1. Pr4W8Si8C3 (space group P4/mmm): r²SCAN volume 16.8 Å³/atom
2. B2 RuSc: r²SCAN volume 16.3 Å³/atom [expt.: volume 16.43 Å³/atom (diffraction)]